Simulation summary

When H<sub>2</sub>KO<sub>3</sub>PS (Cm, No. 8) (+3% biaxial strain in the (001) plane) is calculated with DFT-PBEsol, the V/N is 14.8 Å3/atom. Measurements on unstrained H2KO3PS (Cm) find a volume of 14.40 Å³/atom (293 K, diffraction).